formula & case & theory & remark & result & measured \\
\hline
F_O in the TiN(001)/m-ZrO$_2$(010)/TiN(001) stack with 5.5 excess O per nm² & interface #1, 10.0 Å from the electrode's outermost atomic layer, in the monoclinic phase of ZrO$_2$, CN = 3 (Zr), 9.2×10¹³/cm² & LAK & one site in one model & charge state at the electrode's Fermi level 1 e; number of Bader electrons that the electrode gains from the defect 0.37; Bader charge of the F atom -0.82 e & - \\
TiNiSi-type LaPdSn & c > a > b & r2SCAN & - & lattice constant a 7.711 Å; lattice constant b 4.780 Å; lattice constant c 8.002 Å & a = 7.638, b = 4.735, c = 7.994 Å (single crystal, single-crystal X-ray diffraction, on the paper's own axes) \\